Calculated properties

According to an independent-particle absorption spectrum (r2SCAN, shifted to HSE06's gap), TiNb2O7 (Cm) has an optical birefringence at 589 nm of 0.025, a n at 589 nm of 2.28 and a computed absorption onset relative to the band gap of 0.20 eV. In the lab, TiNb2O7 (alloy, C2/m) shows a refractive index of 2.37 (at 589 nm, spectroscopic ellipsometry).

According to an independent-particle absorption spectrum (r2SCAN+rVV10, shifted to HSE06's gap), C1 Cu1 K1 O3 (P21/m) has an optical birefringence at 589 nm of 0.297, a n at 589 nm of 1.84 and a computed absorption onset relative to the band gap of 0.56 eV.

At the an independent-particle absorption spectrum (r2SCAN+rVV10, shifted to HSE06's gap) level, C3 N4 (P-6m2) shows an optical birefringence at 589 nm of 0.749, a n at 589 nm of 2.09 and a computed absorption onset relative to the band gap of 1.48 eV.

According to an independent-particle absorption spectrum (r2SCAN+rVV10, shifted to HSE06's gap), double perovskite Cs2NaScCl6 (Fm-3m) has an optical birefringence at 589 nm of 0.000, a n at 589 nm of 1.74 and a computed absorption onset relative to the band gap of 0.12 eV.

According to an independent-particle absorption spectrum (r2SCAN+rVV10, shifted to HSE06's gap), Ag1 Ga1 Se1 Te1 (I212121) has an optical birefringence at 589 nm of 0.087, a n at 589 nm of 3.25 and a computed absorption onset relative to the band gap of 0.09 eV.

At the an independent-particle absorption spectrum (r2SCAN+rVV10, shifted to HSE06's gap) level, As2 Au2 Cu1 K3 (C2/m) shows an optical birefringence at 589 nm of 1.129, a n at 589 nm of 3.71 and a computed absorption onset relative to the band gap of 0.07 eV.

At the an independent-particle absorption spectrum (r2SCAN, shifted to HSE06's gap) level, rutile TiO2 (P42/mnm) shows an optical birefringence at 589 nm of 0.202, a n at 589 nm of 2.57 and a computed absorption onset relative to the band gap of 0.50 eV. As measured, it has a size of the birefringence of 0.28 (rutile, at 589 nm) and a refractive index of 2.616 (rutile, at 589 nm, lower of two principal indices).

At the an independent-particle absorption spectrum (r2SCAN+rVV10, shifted to HSE06's gap) level, Ag3 Cs1 S2 (C2/m) shows an optical birefringence at 589 nm of 0.193, a n at 589 nm of 2.77 and a computed absorption onset relative to the band gap of 0.05 eV.

At the an independent-particle absorption spectrum (r2SCAN+rVV10, shifted to HSE06's gap) level, NbOBrCl (C2) shows an optical birefringence at 589 nm of 0.688, a n at 589 nm of 2.53 and a computed absorption onset relative to the band gap of 0.27 eV.

At the r2SCAN level, rock-salt CsF (gap: own, wavelength: 589, thickness: 500) shows an optical birefringence at 589 nm of 0.000 and an Abbe number of 61.0.

At the an independent-particle absorption spectrum (r2SCAN, shifted to HSE06's gap) level, Ag1 F5 Mg1 (C2/c) shows an optical birefringence at 589 nm of 0.484, a n at 589 nm of 1.80 and a computed absorption onset relative to the band gap of 0.10 eV.

According to an independent-particle absorption spectrum (r2SCAN, shifted to HSE06's gap), F3 Sn1 (Fm-3m) has an optical birefringence at 589 nm of 0.000, a n at 589 nm of 1.58 and a computed absorption onset relative to the band gap of 0.56 eV.

According to an independent-particle absorption spectrum (r2SCAN, shifted to HSE06's gap), BaSrCaSeO6 (F-43m) has an optical birefringence at 589 nm of 0.000, a n at 589 nm of 1.91 and a computed absorption onset relative to the band gap of 0.80 eV.

At the an independent-particle absorption spectrum (r2SCAN, shifted to HSE06's gap) level, Hg2 Mo2 O7 (P-1) shows an optical birefringence at 589 nm of 0.417, a n at 589 nm of 2.26 and a computed absorption onset relative to the band gap of 0.31 eV.

At the an independent-particle absorption spectrum (r2SCAN, shifted to HSE06's gap) level, double perovskite LiSr2ReO6 (I4/m) shows an optical birefringence at 589 nm of 0.006, a n at 589 nm of 2.34 and a computed absorption onset relative to the band gap of 0.35 eV.

At the an independent-particle absorption spectrum (r2SCAN+rVV10, shifted to HSE06's gap) level, Li1 O2 Sb1 (C2/c) shows an optical birefringence at 589 nm of 0.183, a n at 589 nm of 2.10 and a computed absorption onset relative to the band gap of 0.32 eV.

At the an independent-particle absorption spectrum (r2SCAN+rVV10, shifted to HSE06's gap) level, Nb3Se5Br7 (P21/m) shows an optical birefringence at 589 nm of 0.273, a n at 589 nm of 2.82 and a computed absorption onset relative to the band gap of 0.58 eV.

According to an independent-particle absorption spectrum (r2SCAN, shifted to HSE06's gap), CuMgF5 (C2/c) has an optical birefringence at 589 nm of 0.487, a n at 589 nm of 1.75 and a computed absorption onset relative to the band gap of 0.05 eV.

At the an independent-particle absorption spectrum (r2SCAN, shifted to HSE06's gap) level, As1 B3 Se6 (R-3) shows an optical birefringence at 589 nm of 0.341, a n at 589 nm of 2.25 and a computed absorption onset relative to the band gap of 0.15 eV.

At the an independent-particle absorption spectrum (r2SCAN, shifted to HSE06's gap) level, CdTiS3 (I-42d) shows an optical birefringence at 589 nm of 0.048, a n at 589 nm of 2.70 and a computed absorption onset relative to the band gap of 0.25 eV.

At the an independent-particle absorption spectrum (r2SCAN, shifted to HSE06's gap) level, Br3 Rb1 (R-3m) shows an optical birefringence at 589 nm of 1.261, a n at 589 nm of 2.16 and a computed absorption onset relative to the band gap of 0.27 eV.

According to an independent-particle absorption spectrum (r2SCAN+rVV10, shifted to HSE06's gap), Br2 Cl4 Si1 (C2) has an optical birefringence at 589 nm of 0.575 and a computed absorption onset relative to the band gap of 0.00 eV.

According to an independent-particle absorption spectrum (r2SCAN+rVV10, shifted to HSE06's gap), KScO2 (R-3m) has an optical birefringence at 589 nm of 0.087, a n at 589 nm of 1.88 and a computed absorption onset relative to the band gap of 0.53 eV.

According to an independent-particle absorption spectrum (r2SCAN, shifted to HSE06's gap), Ge1 Hg2 O4 (Fddd) has an optical birefringence at 589 nm of 0.178, a n at 589 nm of 2.16 and a computed absorption onset relative to the band gap of 0.37 eV.